{"formula": "Cu3Mo2Pt6W", "sg": "No. 65", "case": "(001) biaxial strain, ε = +2%", "xc": "DFT (r2SCAN)", "length of lattice vector a [Å]": 3.993, "length of lattice vector b [Å]": 11.96, "c lattice constant [Å]": 7.290, "calculated density [g/cc]": 16.57, "average distance from each atom to its closest neighbor [Å]": 2.681, "shortest W–neighbor distance in the first coordination shell [Å]": 2.734}
{"formula": "Ba2PbRuS6", "sg": "No. 123", "case": "at 2 gigapascals", "xc": "DFT (r2SCAN)", "length of lattice vector a [Å]": 4.960, "c lattice constant [Å]": 9.948, "calculated density [g/cc]": 5.260, "average distance from each atom to its closest neighbor [Å]": 2.611, "shortest Ru–neighbor distance in the first coordination shell [Å]": 2.288, "maximum first-shell bond length around ruthenium [Å]": 2.480}
{"formula": "FeLa2LiO6", "sg": "No. 148", "case": "uniaxial [0001] strain of -1.5%", "xc": "hybrid DFT (HSE06)", "remark": "not the ground state", "length of lattice vector a [Å]": 5.472, "c lattice constant [Å]": 12.86, "calculated density [g/cc]": 6.524, "average distance from each atom to its closest neighbor [Å]": 1.973, "shortest O–neighbor distance in the first coordination shell [Å]": 1.830, "maximum first-shell bond length around oxygen [Å]": 2.033}
{"formula": "C6H6BFO2", "sg": "No. 14", "case": "(010) biaxial strain, ε = -1%", "xc": "HSE06+D3", "length of lattice vector a [Å]": 5.563, "length of lattice vector b [Å]": 4.980, "c lattice constant [Å]": 21.83, "calculated density [g/cc]": 1.537, "average distance from each atom to its closest neighbor [Å]": 1.128, "shortest F–neighbor distance in the first coordination shell [Å]": 1.356}
{"formula": "H6RhY", "sg": "No. 166", "case": "uniaxial [0001] strain of -3%", "xc": "hybrid DFT (HSE06)", "length of lattice vector a [Å]": 4.438, "c lattice constant [Å]": 11.23, "calculated density [g/cc]": 5.145, "average distance from each atom to its closest neighbor [Å]": 1.726, "shortest H–neighbor distance in the first coordination shell [Å]": 1.626, "maximum first-shell bond length around hydrogen [Å]": 1.626}
{"formula": "Au6Mn5", "sg": "No. 71", "case": "at 8 gigapascals", "xc": "DFT-PBEsol", "length of lattice vector a [Å]": 4.251, "length of lattice vector b [Å]": 6.317, "c lattice constant [Å]": 12.44, "calculated density [g/cc]": 14.48, "average distance from each atom to its closest neighbor [Å]": 2.613, "shortest Au–neighbor distance in the first coordination shell [Å]": 2.556}
{"formula": "C10H10Fe", "sg": "No. 14", "case": "at 1 gigapascals", "xc": "HSE06+D3", "length of lattice vector a [Å]": 5.589, "length of lattice vector b [Å]": 7.923, "c lattice constant [Å]": 9.749, "calculated density [g/cc]": 1.734, "average distance from each atom to its closest neighbor [Å]": 1.123, "shortest Fe–neighbor distance in the first coordination shell [Å]": 2.037}
{"formula": "NiAs-type IrSn", "sg": "P63/mmc", "case": "+1.5% biaxial strain in the (11-20) plane", "measured": "unstrained IrSn (B8_1, P63/mmc): a = 3.98 Å", "xc": "DFT (r2SCAN)", "length of lattice vector a [Å]": 4.021, "c lattice constant [Å]": 5.727, "calculated density [g/cc]": 13.10, "average distance from each atom to its closest neighbor [Å]": 2.708, "shortest Ir–neighbor distance in the first coordination shell [Å]": 2.708, "maximum first-shell bond length around iridium [Å]": 2.864}
{"formula": "SrCu2O3", "sg": "Pmmn", "case": "-1% uniaxial strain along [001]", "xc": "DFT-PBEsol", "length of lattice vector a [Å]": 3.924, "length of lattice vector b [Å]": 11.45, "c lattice constant [Å]": 3.465, "calculated density [g/cc]": 5.606, "average distance from each atom to its closest neighbor [Å]": 2.006, "shortest Cu–neighbor distance in the first coordination shell [Å]": 1.884}
{"formula": "Br4Cl2RuTl2", "sg": "No. 12", "case": "(010) biaxial strain, ε = -0.75%", "xc": "DFT (r2SCAN)", "length of lattice vector a [Å]": 11.87, "length of lattice vector b [Å]": 7.468, "c lattice constant [Å]": 7.491, "calculated density [g/cc]": 5.758, "average distance from each atom to its closest neighbor [Å]": 2.623, "shortest Ru–neighbor distance in the first coordination shell [Å]": 2.293}
{"formula": "FeNb2S5Te", "sg": "No. 8", "xc": "r2SCAN+rVV10", "length of lattice vector a [Å]": 12.68, "length of lattice vector b [Å]": 3.315, "c lattice constant [Å]": 9.898, "calculated density [g/cc]": 4.753, "average distance from each atom to its closest neighbor [Å]": 2.394, "angle β between the conventional lattice vectors a and c [°]": 117.2}
{"formula": "beta-Ga2Se3", "sg": "Cc", "measured": "a = 6.661, b = 11.652, c = 6.649 Å (X-ray powder diffraction, on the paper's own axes)", "xc": "hybrid DFT (HSE06)", "length of lattice vector a [Å]": 6.736, "length of lattice vector b [Å]": 11.85, "c lattice constant [Å]": 6.699, "calculated density [g/cc]": 4.931, "average distance from each atom to its closest neighbor [Å]": 2.385, "angle β between the conventional lattice vectors a and c [°]": 108.6}
{"formula": "In5Ni", "sg": "No. 140", "case": "(001) biaxial strain, ε = -1.5%", "xc": "DFT (r2SCAN)", "length of lattice vector a [Å]": 6.916, "c lattice constant [Å]": 11.02, "calculated density [g/cc]": 7.971, "average distance from each atom to its closest neighbor [Å]": 2.829, "shortest Ni–neighbor distance in the first coordination shell [Å]": 2.756, "maximum first-shell bond length around nickel [Å]": 2.866}
{"formula": "MgY2", "sg": "No. 139", "xc": "DFT (r2SCAN)", "length of lattice vector a [Å]": 3.759, "c lattice constant [Å]": 12.61, "calculated density [g/cc]": 3.767, "average distance from each atom to its closest neighbor [Å]": 3.281, "shortest Y–neighbor distance in the first coordination shell [Å]": 3.281, "maximum first-shell bond length around yttrium [Å]": 3.848}
{"formula": "Sr3AlO4F", "sg": "I4/mcm", "measured": "a = 6.782, c = 11.144 Å", "xc": "DFT (r2SCAN)", "length of lattice vector a [Å]": 6.765, "c lattice constant [Å]": 11.17, "calculated density [g/cc]": 4.845, "average distance from each atom to its closest neighbor [Å]": 2.121}
{"formula": "PdSe4Sn", "sg": "No. 12", "case": "initial space group C2/m", "xc": "r2SCAN+rVV10", "length of lattice vector a [Å]": 11.62, "length of lattice vector b [Å]": 3.783, "c lattice constant [Å]": 6.480, "calculated density [g/cc]": 6.417, "average distance from each atom to its closest neighbor [Å]": 2.555, "angle β between the conventional lattice vectors a and c [°]": 100.7}